Computed values

Q: What does LDA give for a sheet of monoclinic ordered W0.5Mo0.5S2 (space group No. 8) (1-layer slab)?
A: The ionization energy is 6.04 eV.

Q: What does PBE+D3(BJ) give for a sheet of rhombohedral Sn1 Te2 Zn1 (space group No. 160) (2 monolayers) (remark: doubtful)?
A: The ionization energy is 5.60 eV.

Q: What does PBE+D3 give for a sheet of trigonal copper indium phosphorus selenide (CuInP2Se6) (space group No. 163) (2 monolayers)?
A: The ionization energy is 5.65 eV.

Q: What does PBE give for the (100) surface of In2AlAs3 (space group I-4m2) (6.3 Å film)?
A: The ionization energy is 4.98 eV.

Task: estimate the PBEsol result for the 2H-aluminum monophosphide(10-10) surface (thickness t = 16.7 Å).
Answer: ionization energy 5.69 eV

Task: estimate the LDA result for the orthorhombic ordered Sn0.5Si0.5O2(010) surface (space group No. 65) (thickness t = 16.1 Å).
Answer: ionization energy 7.62 eV

Task: estimate the LDA result for a sheet of monoclinic diarsenic tritelluride (As2Te3) (space group No. 12) (3 monolayers).
Answer: ionization energy 4.99 eV

Q: What does HSE06@PBE give for a sheet of MoO3-II (space group P21/m) (2 layers)?
A: The ionization energy is 9.57 eV.
Measurements on MoO3 (Pnma) find an ionisation energy of 9.5 eV.

Q: What does r²SCAN give for a sheet of hexagonal boron monophosphide (BP) (space group No. 194) (3 monolayers)?
A: The ionization energy is 5.34 eV.

Q: What does PBE give for the trigonal ordered InP0.5As0.5(11-20) surface (space group No. 156) (thickness t = 8.6 Å)?
A: The ionization energy is 5.23 eV.

Q: What does r²SCAN give for the tetragonal strontium titanium trioxide(100) surface (space group No. 140) (thickness t = 8.3 Å)?
A: The ionization energy is 6.40 eV.
In experiments on SrTiO3 (cubic perovskite, Pm-3m), the ionisation energy is 7.5 eV ((001) face, photoelectron spectroscopy).

Q: What does PBEsol give for the orthorhombic Mg1 Nb2 O5(001) surface (space group No. 63) (thickness t = 4.9 Å)?
A: The ionization energy is 5.12 eV.

Q: What does RPBE give for the monoclinic Nb1 O5 V1(010) surface (space group No. 8) (thickness t = 5.6 Å)?
A: The ionization energy is 6.94 eV.

Q: What does PBE give for the (010) surface of Ga3AsSb2 (space group Imm2) (6.3 Å film)?
A: The ionization energy is 4.80 eV.

Task: estimate the PBEsol result for a (0001) film of aluminum(III) oxide (Al2O3) (≈13 Å thick, Al → Ga substitution at the outermost Al sites).
Answer: ionization energy 6.34 eV

Q: What does HSE06@PBE give for the rock-salt lead monotelluride(001) surface (thickness t = 16.1 Å)?
A: The ionization energy is 4.82 eV.
Experiment gives PbTe (Fm-3m) an ionisation energy of 5 eV (photoemission threshold).

Task: estimate the LDA result for a sheet of Bi1 Ge1 Sc1 Te4 (remark: doubtful).
Answer: ionization energy 5.86 eV

Q: What does PBEsol+D3(BJ) give for a sheet of ε-indium(II) selenide (space group No. 187) (1-layer slab)?
A: The ionization energy is 5.99 eV.

Q: What does PBE0@PBE give for the trigonal Mg3 S1 Se1 Te1(11-20) surface (space group No. 156) (thickness t = 8.6 Å)?
A: The ionization energy is 6.61 eV.

Q: What does PW91 give for the (100) surface of Si3GeSn2 (space group I-4m2) (6.2 Å film, hydrogen-capped)?
A: The ionization energy is 4.61 eV.

Q: What does HSE06@PBE give for the (001) surface of diamond cubic Si (space group Fd-3m) (20.4 Å film, hydrogen-capped)?
A: The ionization energy is 5.13 eV.

Task: estimate the PBE+D3(BJ) result for a sheet of LaBiO2I2 (space group P4mm) (2 layers) (remark: doubtful).
Answer: ionization energy 6.40 eV

Q: What does r2SCAN+D3(BJ) give for the trigonal Al2 As1 In1 N2(11-20) surface (space group No. 156) (thickness t = 5.2 Å)?
A: The ionization energy is 4.97 eV.

Q: What does PBE+D3(BJ) give for the (100) surface of LaAgOS (space group P4/nmm) (12.3 Å film)?
A: The ionization energy is 4.03 eV.

Task: estimate the PBE result for the rh-diindium trioxide(0001) surface (thickness t = 4.8 Å).
Answer: ionization energy 5.44 eV
In the lab, In2O3 (Ia-3) shows an ionisation energy of 8.15 eV.

Task: estimate the LDA result for a (001) film of hafnium(IV) oxide (HfO2) (slab thickness of about 10 Å).
Answer: ionization energy 6.23 eV

Q: What does PBE give for the β-trigermanium tetranitride(0001) surface (thickness t = 7.8 Å)?
A: The ionization energy is 5.96 eV.

Q: What does HSE06 give for the rock-salt magnesium monoxide(110) surface (thickness t = 10.5 Å)?
A: The ionization energy is 5.53 eV.
As measured, MgO (Fm-3m) has an ionisation energy of 6.7 eV (MIES).

Task: estimate the rev-vdW-DF2 result for a sheet of orthorhombic Ge1 S1 Se1 Sn1 (space group No. 26) (1-layer slab) (remark: doubtful).
Answer: ionization energy 5.07 eV

Q: What does r²SCAN give for the rock-salt cadmium monoxide(001) surface (thickness t = 21.5 Å)?
A: The ionization energy is 5.02 eV.

Task: estimate the PBE result for the zinc-blende gallium monophosphide(110) surface (thickness t = 3.9 Å).
Answer: ionization energy 5.60 eV
When the (110) surface of GaP (F-43m) is measured, the ionisation energy is 5.95 eV ((110) face).

Task: estimate the PBE result for the (100) surface of Bi2O2S (space group I4/mmm) (3.8 Å film).
Answer: ionization energy 4.95 eV